DFT results

compound  space group  system  functional  remark  result  experimental value
samarium platinum silicide SmPtSi3  I4mm  -1.5% biaxial strain in the (001) plane  PBE  -  V/N 18 Å³/atom  -
sodium lithium bismuth sulfide NaLi2Bi3S6  C2/m  +3% biaxial strain in the (010) plane  PBE  -  d_max from S to its first coordination shell 2.990 Å; out-of-plane strain normal to (010) -1.499 %  -
lithium palladium silicide LiPdSi2  Cmcm  -  optB88-vdW  -  formation energy -0.2 eV atom⁻¹  -
ordered GaSe0.5S0.5  -  2D slab, +2% biaxial strain in its plane  r2SCAN  -  computed smallest valence-to-conduction band gap at the same k-point 2.447 eV  -
ordered Hf0.25Ti0.75O2  Cm  at 20 GPa  GFN1-xTB (tight binding)  doubtful  V/N 10 Å³/atom  -
HfZr3O8  P4/mmm  at 7.5 GPa  PBEsol  -  V/N 10 Å³/atom  -
Li-Gd-Zn-In compound LiGd2ZnIn2  P-6m2  -  PET-OMat-S (machine-learned potential)  -  elastic stiffness coefficient c44 26.94 GPa; isotropic Poisson ratio (VRH) 0.257; longitudinal wave velocity of the polycrystalline aggregate 3.362 km s⁻¹; speed of sound (shear waves, polycrystal) 1.922 km s⁻¹; θ_D^el 220.7 K  -
Fe-Co compound Fe9Co7  Pm-3m  -1.6% uniaxial strain along [110]  PBE  -  V/N 11 Å³/atom  -
cadmium indium scandium oxide Cd2In3ScO8  R-3m  on the lattice of Cd2In3AlO8  PBEsol  -  ⟨d_NN⟩ 2.124 Å; average nearest-neighbor distance at the 6-coordinate Sc site 2.098 Å  -
tungsten niobium sulfide WNbS4  P-6m2  on the lattice of WReS4  PBE+D3(BJ)  -  ⟨d_NN⟩ 2.418 Å; average nearest-neighbor distance at the 6-coordinate Nb site 2.433 Å  -
yttrium chloride YCl3  -  2D slab  LDA (VWN)  -  computed smallest valence-to-conduction band gap at the same k-point 4.950 eV  -
SiO2  Pna21  -1.5% biaxial strain in the (001) plane  HSE06@PBE  -  computed smallest valence-to-conduction band gap at the same k-point 7.500 eV  unstrained SiO2 (P42/mnm): optical gap 8.75 eV (single crystal, 290 K, optical absorption threshold)